DFT results

We ran rev-vdW-DF2 on Ti2MnPt2CuSn2 in P-4m2 and found that its enthalpy of formation is -0.41 eV per atom.

When Ga6N2P3As in P3m1, #156 is calculated with r2SCAN, the mean density of states in a window of roughly ±0.4 eV centred on EF is 0.047 states/eV per atom, the polycrystalline shear modulus in the Voigt-Reuss-Hill approximation is 56.07 GPa, the Hill Young's modulus EH is 141.6 GPa, the elastic modulus C11 is 171.2 GPa, the elastic modulus C12 is 67.04 GPa and the elastic modulus C13 is 48.10 GPa.

We ran r2SCAN on Cs2MoI3Br3 in P-3m1 (+1% biaxial strain in the (0001) plane) and found that its average volume per atom is 40.0 Å^3/atom.

We ran GFN1-xTB (tight binding) on Si2CN4 in Aea2, #41 (-0.5% uniaxial strain along [010]) and found that its directionally averaged hole effective mass (harmonic mean) is 2.687 m_e, its strain-induced change in total energy is 0.238 meV per atom and its uniaxial stress (+ tensile, − compressive) is -1.066 GPa.

We ran LDA on CH2ClI in Pna2_1, #33 (+1% biaxial strain in the (001) plane) and found that its theoretical band gap Eg is 3.34 eV.

We ran MS0 on HgMg5S4Te2 in P3m1, #156 and found that its average volume per atom is 26.6 Å^3/atom.

We ran OFR2 on AgNi3 in Pm-3m, #221 and found that its electron spin polarization in an energy window around EF is -67.41 % and its largest local spin magnetic moment μ_spin is 0.534 Bohr magnetons.

We ran MEAM (force field) on NiCo2Fe5 in P4/mmm, #123 and found that its K0 is 198 GPa.

We ran LDA on AlScAgLiS4 in I-4, #82 and found that its enthalpy of formation is -1.27 eV per atom.

We ran HSE06+BSE on Mg2InSbO6 in R3 (+1% uniaxial strain along [0001]) and found that its R(589 nm) is 11.19 % and its index of refraction at 589 nm is 2.005.

When brownmillerite In2Sr2O5 is calculated with PBEsol, the enthalpy of formation is -2.20 eV per atom.

When W2CaO6 in P-31m, #162 is calculated with r2SCAN, the average volume per atom is 13.0 Å^3/atom.

When Pd3Ti in Pmmn, #59 (+1.5% biaxial strain in the (001) plane) is calculated with r2SCAN, the average volume per atom is 15.1 Å^3/atom. Experiment gives unstrained Pd3Ti (Pm-3m) a volume of 13.94 Å³/atom (diffraction).

We ran Stillinger-Weber (force field) on Zn2Hg3S5 in R3m, #160 and found that its average volume per atom is 22.9 Å^3/atom.

When LuTeF in Cmcm, #63 is calculated with PET-MAD-S 1.6+D3(BJ) (machine-learned potential), the polycrystalline shear modulus in the Voigt-Reuss-Hill approximation is 47.35 GPa, the Hill Young's modulus EH is 111.9 GPa and the Poisson's ratio (Voigt–Reuss–Hill average) is 0.181.

When Ti5Nb in Amm2 (-2% uniaxial strain along [001]) is calculated with BLYP, the mean density of states in a window of roughly ±0.2 eV centred on EF is 1.388 states/eV per atom.

When OsO4 in I-42m, #121 (at 2 GPa) is calculated with rev-vdW-DF2, the average volume per atom is 14.3 Å^3/atom. In the lab, OsO4 (C2) at ambient pressure shows a volume of 16.43 Å³/atom (diffraction).

We ran PBEsol on TiRh in P4/mmm (+1% biaxial strain in the (001) plane) and found that its average volume per atom is 14.5 Å^3/atom. Measurements on unstrained TiRh (P4/mmm) find a volume of 14.95 Å³/atom (diffraction).

We ran r2SCAN on BaLi2GeO4 in I-42m, #121 and found that its electron band mass is 0.48 m_e.

When C26H26S2 in P-1 (at 2 GPa) is calculated with rVV10 (remark: doubtful: the cell isn't fully relaxed), the electron band mass is 2.64 m_e.

When NiRu3 in P4/mmm, #123 is calculated with PET-OMat-S (machine-learned potential) (remark: without LO-TO splitting), the ω_max(Γ) is 233 cm-1.

We ran MN12-SX on ZrCuP2 in P4/nmm, #129 (at 3 GPa) and found that its theoretical band gap Eg is 0.00 eV.

When Bi2Mn6P in P-62m, #189 (spins ferromagnetic) is calculated with optB88-vdW, the total magnetic moment per atom is 1.71 Bohr magnetons per atom.

We ran r2SCAN on LiNaPb2Cl6 in R3 (R3 order with 25% unlike pairs) and found that its average volume per atom is 27.2 Å^3/atom.

When Nb2SiC in P6_3/mmc, #194 (+1% biaxial strain in the (0001) plane) is calculated with r2SCAN, the lattice parameter along the a axis is 3.260 Å, the c-axis lattice parameter is 12.21 Å, the mass per unit volume is 6.680 g cm⁻³, the mean distance to the closest neighbouring atom is 2.331 Å, the smallest first-neighbour distance of silicon is 2.651 Å and the longest Si–neighbour distance in the first coordination sphere is 2.651 Å.

When Ni3FeMn4 in Pmmm, #47 is calculated with PBEsol, the enthalpy of formation is 0.08 eV per atom.

When Pd5Ti3 in P4/mmm, #123 is calculated with r2SCAN, the average volume per atom is 15.4 Å^3/atom.

We ran mBEEF on Fe2Pt5Zn in I4/mmm (spins ferromagnetic) and found that its total magnetic moment per atom is 0.88 Bohr magnetons per atom.

When In2Sc2YN5 in R3m, #160 (+1.5% uniaxial strain along [0001]) is calculated with r2SCAN, the lattice parameter along the a axis is 3.291 Å, the c-axis lattice parameter is 40.59 Å, the mass per unit volume is 6.260 g cm⁻³, the mean distance to the closest neighbouring atom is 2.316 Å, the smallest first-neighbour distance of indium is 2.334 Å and the longest In–neighbour distance in the first coordination sphere is 2.353 Å.

When RbIF in I4/mmm, #139 is calculated with PBE0, the theoretical minimum direct energy gap is 3.376 eV.

When TiZrK2O6 in Cm, #8 (+1.6% uniaxial strain along [100], other dimensions held) is calculated with r2SCAN+rVV10, the strain-induced change in total energy is 1.629 meV per atom and the uniaxial stress (+ tensile, − compressive) is 2.446 GPa.

When C24H16 in P2_1, #4 is calculated with LDA (remark: doubtful), the directionally averaged hole effective mass (harmonic mean) is 3.581 m_e.